{"formula": "LiAuS (lithium gold sulfide)", "sg": "Fddd, #70", "case": "(010) facet", "xc": "r2SCAN", "ionization potential [eV]": 5.37}
{"formula": "BaBOF₃", "sg": "P2₁/c, #14", "xc": "derived from diffusion Monte Carlo on cohesion (with LDA's fixed nodes) and from the RPA on formation and cohesion (on r2SCAN's orbitals)", "shortfall of the RPA's cohesive energy [eV per atom]": 0.22}
{"formula": "cubic LaCuO₃", "xc": "r2SCAN+U", "volume [Å³/atom]": 11.4, "measured": "LaCuO3 (P4/mmm): volume = 11.59 Å³/atom (diffraction)"}
{"formula": "NiNb₄S₈ (nickel niobium sulfide)", "sg": "P6₃/mmc, #194", "xc": "r2SCAN+rVV10", "largest atomic moment [μB]": 1.20, "magnetisation [T]": 0.09, "size of the spin polarisation at Fermi level [%]": 6, "lead of parallel spins over the best other order [meV per magnetic atom]": 29}
{"formula": "C2H7NS", "sg": "Cc", "xc": "HSE06", "calculated band gap [eV]": 4.86}
{"formula": "KAlTe2", "sg": "I4/mcm", "xc": "r2SCAN", "calculated band gap [eV]": 2.15}
{"formula": "Mg₂P₂Se₆", "sg": "R-3, #148", "xc": "r2SCAN+rVV10", "density [g/cm³]": 4.06, "energy above competing phases [meV/atom]": -94, "cohesive energy [eV/atom]": 3.42}
{"formula": "Li₂Mo₃S₄ (lithium molybdenum sulfide)", "sg": "P1, #1", "xc": "HSE06, with r2SCAN's spin-orbit correction", "calculated band gap in the cell [eV]": 2.16}
{"formula": "Cr₂IrAl₂B₂ (chromium iridium aluminum boride)", "sg": "Cmmm, #65", "xc": "r2SCAN", "bulk modulus [GPa]": 246}
{"formula": "antiperovskite Sc₃InN", "sg": "Pm-3m, #221", "xc": "a learned potential, quasi-harmonic to first order, on a structure that the potential relaxed and DFT didn't", "thermal expansion along c at 300 K by a learned potential [10⁻⁶/K]": 8.3}
{"formula": "Si₂N₃H", "sg": "Cmc2₁, #36", "xc": "r2SCAN", "electronic permittivity by r2SCAN": 3.62}
{"formula": "PaN", "sg": "Fm-3m", "case": "(311) surface", "xc": "r2SCAN", "surface energy [J/m2]": 2.15}
{"formula": "paramelaconite (Cu₄O₃)", "xc": "PBEsol", "shear modulus [GPa]": 19, "Young's modulus [GPa]": 54}
{"formula": "Rb₂CdF₄ (rubidium cadmium fluoride)", "sg": "I4/mmm, #139", "xc": "r2SCAN", "formation energy [eV/atom]": -2.76}
{"formula": "Cu6Sn5", "sg": "C2/c", "xc": "r2SCAN", "bulk modulus [GPa]": 94, "measured": "bulk modulus = 84.4 GPa (ultrasonic pulse-echo)"}
{"formula": "Ba₈Bi₄O₁₇ (barium bismuth oxide)", "sg": "Cm, #8", "xc": "r2SCAN+rVV10", "density [g/cm³]": 7.13, "energy above competing phases [meV/atom]": 11, "cohesive energy [eV/atom]": 4.89}
{"formula": "intermetallic Ti₄ZnBi₂", "sg": "I4/mcm, #140", "xc": "r2SCAN", "density [g/cm³]": 7.92, "energy above competing phases [meV/atom]": -10, "cohesive energy [eV/atom]": 3.81, "states at Fermi level [per eV per atom]": 0.62}
{"formula": "MnNi3", "sg": "I4/mmm", "xc": "r2SCAN", "volume [Å³/atom]": 11.2, "measured": "MnNi3 (Pm-3m): volume = 11.60 Å³/atom (diffraction)"}
{"formula": "CuNi₃O₆ (copper nickel oxide)", "sg": "Cmmm, #65", "xc": "PBEsol+DMFT at 600 K", "magnetic ions' share of the states at the poorer edge of the gap by DMFT, taken as 0 if there is no gap or a wide band sets it [%]": 0.00}
{"formula": "Y₃Zr₂N₄ (yttrium zirconium nitride)", "sg": "P-3m1, #164", "xc": "the RPA on formation and cohesion (on r2SCAN's orbitals)", "cohesive energy by the RPA [eV per atom]": 6.50}
{"formula": "Fe₂Si (iron silicide)", "sg": "P-3m1, #164", "case": "(10-10) facet", "xc": "r2SCAN", "work function [eV]": 4.54}
{"formula": "intermetallic MnPt₄", "sg": "Cmmm, #65", "case": "(111) facet", "xc": "r2SCAN", "work function [eV]": 4.98}
{"formula": "CuPS3", "sg": "P42/mnm", "xc": "r2SCAN+rVV10", "magnetic moment [μB/atom]": 0.00}
{"formula": "alpha-Cu(IO₃)₂", "xc": "r2SCAN+U", "largest atomic moment [μB]": 0.74, "magnetisation [T]": 0.00, "lead of parallel spins over the best other order [meV per magnetic atom]": -1}